Benchmark for anti-Th3P4-type Y4Sb3

Lattice constant a
- measured: 9.05 Å (diffraction)
- calculated, r²SCAN: 9.203 Å

Volume
- measured: 26.47 Å³/atom (diffraction)
- calculated, r²SCAN: 28.05 Å³/atom
- calculated, PBE: 27.87 Å³/atom
- calculated, r2SCAN+rVV10: 27.72 Å³/atom